Calculated properties

When CsAu3O2 (No. 164) is calculated with PET-MAD-S 1.6 (machine-learned potential) (remark: doubtful: it relaxed to a cell whose proportions differ from the given one's by over 8%), the volume is 25.1 Å³/atom. When CdSiCS (No. 156) (under uniaxial strain of -1.5% in the [0001] direction, other dimensions fixed) is calculated with DFT-PBEsol, the calculated direct gap Eg,dir is 1.136 eV. When TiMoAl2 (Pmmm) is calculated with DFT-PBEsol, the density is 5.386 g/cm^3, the mean nearest-neighbor separation is 2.700 Å, the a-axis length is 2.724 Å, the cell length b is 4.101 Å, the unit-cell edge length c is 5.460 Å and the average distance from the Mo site to its 12 nearest neighbors is 2.777 Å. When W2MoSi6 (No. 21) (+0.8% biaxial strain parallel to (001)) is calculated with DFT-PBE, the volume is 13.7 Å³/atom. When HfWO5 (No. 6) is calculated with DFT-r2SCAN (remark: doubtful: it includes the strain energy of another functional's geometry), the enthalpy of formation is -2.86 eV/atom. We ran RPBE on a sheet of NiTe (+2.4% biaxial strain in its plane) and found that its density of electronic states g(E) within roughly 0.2 eV on either side of the Fermi level is 0.918 states/eV per atom. When HgZnSTe (No. 160) (uniaxial [11-20] strain of +1.5%) is calculated with DFT-PBE, the unit-cell edge length c is 42.75 Å, the density is 6.268 g/cm^3, the mean nearest-neighbor separation is 2.565 Å, the shortest Te–neighbor distance in the first coordination shell is 2.665 Å, the first-shell Te bond distance (max.) is 2.812 Å and the mean lateral strain ε_lat is -0.502 %. When Ca2MgPbGe2 (No. 115) (+1.2% biaxial strain parallel to (110)) is calculated with DFT-PBE (remark: doubtful), the density of electronic states g(E) within roughly 0.2 eV on either side of the Fermi level is 0.192 states/eV per atom. We ran AM05 on Mg2TiSiO6 (Cm) and found that its electron band mass is 1.68 mₑ. When Ag2PbO2 (C2/c) is calculated with DFT-PBE, the volume is 18.7 Å³/atom. Measurements on it find a volume of 17.34 Å³/atom (diffraction). We ran PBE+D3(BJ) on Nb2WMoS8 (No. 8) (uniaxial [001] strain of -3%) and found that its first-shell S bond distance (max.) is 2.444 Å and its mean lateral strain ε_lat is 0.498 %. When Sc2NiSe4 (Fd-3m) is calculated with DFT-PBEsol (remark: not the ground state), the density of electronic states g(E) within roughly 0.4 eV on either side of the Fermi level is 0.681 states/eV per atom, the spin polarisation of the electronic states near the Fermi level is -54.98 % and the largest on-site spin moment is 0.956 μ_B. When Cs2LiCr3F12 (R-3m) is calculated with PBE+U, the enthalpy of formation is -3.13 eV/atom. We ran SevenNet-l3i5 (machine-learned potential) on Cs4KF5 (C2/m) and found that its volume is 27.0 Å³/atom. We ran GW (G0W0 from PBEsol) on CsBa2PI2 (No. 187) and found that its calculated direct gap Eg,dir is 2.209 eV. When BaCaTi2O6 (No. 38) (-1.5% biaxial strain parallel to (001)) is calculated with DFT-r2SCAN (remark: doubtful), the mh* (harmonic average over directions) is 1.296 mₑ. We ran DFT-PBEsol on SrBiCuO3 (No. 63) and found that its electron band mass is 0.43 mₑ. We ran SevenNet-l3i5+D3(BJ) (machine-learned potential) on BaPbTiSnO6 (P42/mmc) and found that its volume is 13.4 Å³/atom. When Ba2CeZrO6 (No. 123) (under uniaxial strain of +2.4% in the [110] direction, other dimensions fixed) is calculated with DFT-PBEsol, the ΔE vs. the undeformed cell is 6.536 meV per atom and the uniaxial stress (tension positive) is 5.590 GPa. We ran DFT-PBEsol on BaMn2Bi2 (No. 139) ((100) biaxial strain, ε∥ = +3.6%, ε⊥ = 0) and found that its mean nearest-neighbor separation is 2.977 Å, its shortest Mn–neighbor distance in the first coordination shell is 2.789 Å and its first-shell Mn bond distance (max.) is 3.160 Å. We ran DFT-PBEsol on Sn4GeSi7 (No. 6) and found that its volume is 24.5 Å³/atom. We ran DFT-PBE on Ca2CoSi2O7 (No. 113) (magnetic moments reversed on every other (100) plane) and found that its magnetic moment per atom is 0.00 μ_B/atom. We ran RPBE on La2BiFeO6 (No. 187) and found that its volume is 17.0 Å³/atom. We ran DFT-PBEsol on In2HfZrSi2 (No. 164) (remark: doubtful: it includes the strain energy of another functional's geometry) and found that its enthalpy of formation is -0.06 eV/atom. We ran DFT-PBEsol on LiAgTaNbO6 (R3) (+2% uniaxial strain along [1-100]) and found that its volume is 11.5 Å³/atom. When Mg4Ni6O13 (Fmm2) is calculated with PBE+U, the largest on-site spin moment is 2.070 μ_B. We ran PET-OMat-S (machine-learned potential) on Fe2Co2PtNi7 (No. 25) (+1.5% biaxial strain parallel to (001)) and found that its ΔE vs. the undeformed cell is 3.390 meV per atom and its half-trace of the in-plane stress tensor (compression negative) is 3.088 GPa. We ran DFT-PBE on CsAlBrF2 (No. 44) (remark: doubtful) and found that its mh* (harmonic average over directions) is 6.308 mₑ. When SnSi5 (P3m1) is calculated with DFT (LDA) (remark: doubtful: it includes the strain energy of another functional's geometry), the enthalpy of formation is 0.10 eV/atom. We ran revPBE on CuIn (No. 166) and found that its density of electronic states g(E) within roughly 0.2 eV on either side of the Fermi level is 0.399 states/eV per atom. We ran DFT-PBE on In2GaAlN4 (No. 42) and found that its volume is 13.4 Å³/atom. We ran WC on Cu3Ni (No. 139) (uniaxial [100] strain of -1%) and found that its average band velocity magnitude at EF is 5.467 10⁵ m/s.